{"compound": "TiN", "space_group": "F-43m", "method": "MACE-MPA-0 (machine-learned potential)", "cell volume per atom [Å³ per atom]": 11.8, "experiment": "TiN (Fm-3m): volume = 9.49 Å³/atom (diffraction)"}